{"compound": "Ni3Pd", "space_group": "Fm-3m", "system": "at p = 3 GPa", "lab value": "Ni0.75Pd0.25 (alloy, Fm-3m) at ambient pressure: saturation moment per atom 0.59 μB", "method": "GGA-PBEsol", "magnetic moment [Bohr magnetons per atom]": 0.5}
{"compound": "hexagonal diamond silicon", "system": "+1% biaxial strain parallel to (10-10), zero out-of-plane strain", "method": "GGA-PBEsol", "elastic strain energy [meV atom⁻¹]": 2.873, "mean in-plane stress σ∥ (positive = tensile) [GPa]": 2.262}